Computed values

Within DFT (PBEsol), Zn5HgS6 (P3m1) (on the lattice of Cd5HgS6) is found to have a calculated band gap of 0.54 eV. Within DFT (r2SCAN), ordered Ge2.5Si0.5N4 (R-3m, rhombohedral) (+3% (0001) biaxial strain) is found to have a hole mass (harmonic mean over directions) of 0.772 m_e. ordered K0.5Li0.5S (P3m1, trigonal) was studied in hybrid DFT (HSE06), where its calculated band gap equals 2.49 eV. InAlO3 (R32) (+1% biaxial strain in the (0001) plane) was studied in PBE+D3(BJ), where its calculated smallest direct gap equals 2.738 eV. TiSnSe4 (P2/m) (at 4 GPa) was studied in r2SCAN+rVV10, where its calculated band gap equals 0.00 eV. TiSnS4 (P3m1) (at 1.5 GPa) was studied in PBE+D3(BJ) (remark: doubtful: the gap is so narrow that the bands may be inverted), where its hole mass (harmonic mean over directions) equals 0.609 m_e. Within DFT (PBE), VNbO4 (Cmmm, orthorhombic) (at 8 gigapascals) is found to have a net magnetic moment of 0.29 μB per atom. IrCoAl2 (P4/mmm, tetragonal) (-1% strain applied along the [110] axis) was studied in rSCAN, where its density of states within about 0.2 eV of the Fermi level equals 0.211 states/eV per atom, its mean Fermi velocity equals 6.358 10⁵ m/s, its spin polarisation near the Fermi level equals 43.19 % and its largest spin moment on one atom equals 0.553 μB. Within DFT (r2SCAN), Pb2ScTaO6 (Amm2, orthorhombic) is found to have a hole mass (harmonic mean over directions) of 0.613 m_e, a shear modulus (Hill average) of 53.62 GPa, a Young's modulus (Hill average) of 139.5 GPa, a Poisson's ratio (Hill average) of 0.300 and a longitudinal speed of sound in a polycrystal of 4.610 km/s. Within DFT (r2SCAN), a 2D sheet of GaSe is found to have an ionization potential of 6.05 eV. Within r2SCAN+rVV10, ordered Sn0.2Ge0.8Se0.2Te0.8 (Cm, monoclinic) (-3% (100) biaxial strain) is found to have a mean electron effective mass of 0.19 electron masses. Within LAK, ZrNbC2 (R-3m) is found to have a density of states within about 0.2 eV of the Fermi level of 0.256 states/eV per atom. Within DFT (PBE), GeScInTe4 (F222) is found to have a volume of 30.6 Å³ per atom. WMoSe4 (P-6m2) (+1.2% biaxial strain in the (0001) plane) was studied in GFN1-xTB (tight binding), where its calculated smallest direct gap equals 1.170 eV. In experiments on unstrained WMoSe4 (alloy, P63/mmc), the smallest direct gap is 1.56 eV (optical absorption at room temperature). TaVO5 (I4mm) was studied in DFT (PBE), where its density equals 4.260 g/cm³, its mean distance to the nearest neighbour equals 1.814 Å, its lattice constant a equals 5.137 Å, its lattice constant c equals 9.214 Å and its mean distance from the V site to its 5 nearest neighbours equals 1.807 Å. La2ScAlO6 (I4/m, tetragonal) was studied in rSCAN, where its hole mass (harmonic mean over directions) equals 0.990 m_e. Within SevenNet-l3i5 (machine-learned potential), GeSn2N4 (P21/m, monoclinic) is found to have a lowest optical phonon at the zone centre (negative if imaginary) of 63.11 cm⁻¹. ordered Sr0.5Ca0.5TaO3 (P4/mmm, tetragonal) was studied in SevenNet-l3i5 (machine-learned potential), where its formation energy equals -2.81 eV per atom. PbVO3 (P4mm, tetragonal) (+1.6% biaxial (110) strain at constant perpendicular cell length) was studied in DFT (PBEsol), where its density of states within about 0.2 eV of the Fermi level equals 0.326 states/eV per atom, its spin polarisation near the Fermi level equals 99.98 %, its largest spin moment on one atom equals 0.966 μB, its energy relative to the unstrained cell equals 2.554 meV/atom and its mean in-plane stress, positive in tension equals 2.538 GPa. PtNi3Ge4 (Pmc21, orthorhombic) (+3% strain applied along the [100] axis) was studied in DFT (LDA) (remark: doubtful), where its energy relative to the unstrained cell equals 4.214 meV/atom. Co3Au3Sn2 (Amm2, orthorhombic) was studied in r2SCAN+rVV10, where its net magnetic moment equals 0.64 μB per atom. Within DFT (PBEsol), HfVB2 (Pmn21, orthorhombic) (applied [001]–[010] shear of +2.25%) is found to have a density of states within about 0.2 eV of the Fermi level of 0.413 states/eV per atom, an energy relative to the unstrained cell of 3.204 meV/atom and a shear stress of 4.246 GPa. Within MACE-MPA-0 (machine-learned potential), body-centered cubic V is found to have a shear modulus (Hill average) of 20.27 GPa, a Young's modulus (Hill average) of 58.68 GPa, an elastic constant C11 of 270.5 GPa, an elastic constant C12 of 142.4 GPa, an elastic constant C44 of 6.93 GPa and a Poisson's ratio (Hill average) of 0.447. In the lab, it shows a shear modulus of 46.7 GPa (A2), a Young's modulus of 127.6 GPa (isotropic mean value), a C11 of 231.32 GPa (cubic, single crystal, 100 K), a C12 of 119.06 GPa (cubic, single crystal, 100 K), a C44 of 42.6 GPa (cubic, single crystal, 293 K) and a Poisson's ratio of 0.364 (polycrystal, from measured ultrasonic longitudinal and shear speeds). 6H-ZnSe (+1.5% strain applied along the [1-100] axis) was studied in HSE06+D3(BJ), where its calculated band gap equals 2.48 eV. Measurements on unstrained ZnSe (phase not stated) find a band gap of 2.8 eV (77 K). Within DFT (PBEsol), HfCo2Cu (P3m1) (on the lattice of TiCo2Cu) is found to have a density of states within about 0.2 eV of the Fermi level of 0.778 states/eV per atom, a mean Fermi velocity of 3.086 10⁵ m/s, a spin polarisation near the Fermi level of -37.81 % and a largest spin moment on one atom of 1.559 μB. Within DFT (PBE), AgNa2N (P4/mmm, tetragonal) (remark: doubtful: it includes the strain energy of another functional's geometry) is found to have a formation energy of 0.22 eV per atom. B2Te3 (R-3c, rhombohedral) was studied in r2SCAN+rVV10, where its volume equals 27.3 Å³ per atom. Sc4InN5 (R-3m) was studied in DFT (r2SCAN) (remark: doubtful: it includes the strain energy of another functional's geometry), where its formation energy equals -1.74 eV per atom. GeSi11 (Pmm2, orthorhombic) was studied in Tersoff (force field), where its lowest optical phonon at the zone centre (negative if imaginary) equals 97.14 cm⁻¹. ordered Hg0.5Zn0.5S0.5Se0.5 (R3m, rhombohedral) (-3.6% strain applied along the [0001] axis) was studied in PET-OMAD-S (machine-learned potential) (remark: without LO-TO splitting), where its highest zone-center phonon frequency equals 278 cm⁻¹. Within DFT (PBE), Sc5InN6 (C2/m, monoclinic) (+1% (001) biaxial strain) is found to have a lattice constant a of 16.84 Å, a lattice constant b of 3.256 Å, a lattice constant c of 5.552 Å, a density of 4.907 g/cm³, a mean distance to the nearest neighbour of 2.245 Å and a shortest distance from In to its first shell of neighbours of 2.322 Å. Within DFT (PBEsol), ordered Hf0.5Zr0.5O2 (P-4m2, tetragonal) (+1.6% (110) biaxial strain) is found to have an energy relative to the unstrained cell of 6.690 meV/atom and a mean in-plane stress, positive in tension of 6.321 GPa.